{"formula": "tetragonal diiron arsenide", "sg": "P4/nmm", "xc": "r²SCAN", "highest phonon frequency [cm-1]": 305, "mean phonon frequency [cm-1]": 172, "Debye temperature of the mean phonon frequency [K]": 330, "widest phonon gap [cm-1]": 0, "zero point energy [meV/atom]": 32.0, "isochoric specific heat at 298 K [J/(g K)]": 0.376, "expt.": "Debye temperature = 296 K (polycrystal, calorimetric, low-temperature specific heat)"}
{"formula": "monoclinic SrSb2O4", "sg": "C2/m", "xc": "r2SCAN+rVV10", "highest phonon frequency [cm-1]": 752, "highest longitudinal phonon frequency at gamma [cm-1]": 750, "mean phonon frequency [cm-1]": 294, "Debye temperature of the mean phonon frequency [K]": 565, "widest phonon gap [cm-1]": 47, "zero point energy [meV/atom]": 54.7}
{"formula": "rock-salt yttrium monophosphide", "sg": "Fm-3m", "xc": "r²SCAN", "highest phonon frequency [cm-1]": 335, "mean phonon frequency [cm-1]": 205, "Debye temperature of the mean phonon frequency [K]": 393, "widest phonon gap [cm-1]": 13, "zero point energy [meV/atom]": 38.1, "isochoric specific heat at 298 K [J/(g K)]": 0.381}
{"formula": "orthorhombic NbO2I", "sg": "Pnma", "xc": "r2SCAN+rVV10", "highest phonon frequency [cm-1]": 937, "highest longitudinal phonon frequency at gamma [cm-1]": 849, "mean phonon frequency [cm-1]": 305, "Debye temperature of the mean phonon frequency [K]": 586, "widest phonon gap [cm-1]": 82, "zero point energy [meV/atom]": 56.8}
{"formula": "hexagonal germanium diiodide", "sg": "P63mc", "xc": "r2SCAN+rVV10", "highest phonon frequency [cm-1]": 188, "mean phonon frequency [cm-1]": 81, "Debye temperature of the mean phonon frequency [K]": 156, "widest phonon gap [cm-1]": 0, "zero point energy [meV/atom]": 15.1, "isochoric specific heat at 298 K [J/(g K)]": 0.226}
{"formula": "rhombohedral manganese phosphorus trisulfide", "sg": "R-3", "xc": "r2SCAN+rVV10", "highest phonon frequency [cm-1]": 602, "highest longitudinal phonon frequency at gamma [cm-1]": 598, "mean phonon frequency [cm-1]": 259, "Debye temperature of the mean phonon frequency [K]": 497, "widest phonon gap [cm-1]": 113, "zero point energy [meV/atom]": 48.2}
{"formula": "Ni2V2O7", "sg": "P21/c", "xc": "r2SCAN+U", "highest phonon frequency [cm-1]": 995, "highest longitudinal phonon frequency at gamma [cm-1]": 995, "mean phonon frequency [cm-1]": 403, "Debye temperature of the mean phonon frequency [K]": 773, "widest phonon gap [cm-1]": 102, "zero point energy [meV/atom]": 75.0}
{"formula": "cubic CrNaRb2F6", "sg": "Fm-3m", "xc": "r2SCAN+U", "highest phonon frequency [cm-1]": 580, "highest longitudinal phonon frequency at gamma [cm-1]": 578, "mean phonon frequency [cm-1]": 238, "Debye temperature of the mean phonon frequency [K]": 458, "widest phonon gap [cm-1]": 110, "zero point energy [meV/atom]": 44.4}
{"formula": "orthorhombic MgXe2F16As2", "sg": "Pbam", "xc": "r2SCAN+rVV10", "highest phonon frequency [cm-1]": 761, "highest longitudinal phonon frequency at gamma [cm-1]": 761, "mean phonon frequency [cm-1]": 312, "Debye temperature of the mean phonon frequency [K]": 598, "widest phonon gap [cm-1]": 62, "zero point energy [meV/atom]": 58.0}
{"formula": "rhombohedral ScCoCa3O6", "sg": "R-3c", "xc": "r2SCAN+U", "highest phonon frequency [cm-1]": 674, "highest longitudinal phonon frequency at gamma [cm-1]": 674, "mean phonon frequency [cm-1]": 353, "Debye temperature of the mean phonon frequency [K]": 676, "widest phonon gap [cm-1]": 0, "zero point energy [meV/atom]": 65.6}
{"formula": "tetragonal Cr2YSi2", "sg": "I4/mmm", "xc": "r²SCAN", "highest phonon frequency [cm-1]": 439, "mean phonon frequency [cm-1]": 237, "Debye temperature of the mean phonon frequency [K]": 455, "widest phonon gap [cm-1]": 45, "zero point energy [meV/atom]": 44.1, "isochoric specific heat at 298 K [J/(g K)]": 0.444}
{"formula": "cubic Cr2MgSe4", "sg": "Fd-3m", "xc": "r²SCAN", "highest phonon frequency [cm-1]": 315, "highest longitudinal phonon frequency at gamma [cm-1]": 304, "mean phonon frequency [cm-1]": 188, "Debye temperature of the mean phonon frequency [K]": 361, "widest phonon gap [cm-1]": 14, "zero point energy [meV/atom]": 35.0}